Computed values

With r2SCAN, we obtain for MoCu5 (Cmmm) an enthalpy of formation of 0.26 eV/atom.
Calculations on InLiO2 (No. 194) with MACE-MPA-0 (machine-learned potential) yield an average volume per atom of 14.0 A^3/atom.
Calculations on NbP (No. 62) with r2SCAN yield an average volume per atom of 15.2 A^3/atom.
Calculations on Li2MoF6 (No. 149) with MACE-MPA-0 (machine-learned potential) yield an average volume per atom of 12.3 A^3/atom. When Li2MoF6 (P42/mnm) is measured, the volume is 11.21 Å³/atom (diffraction).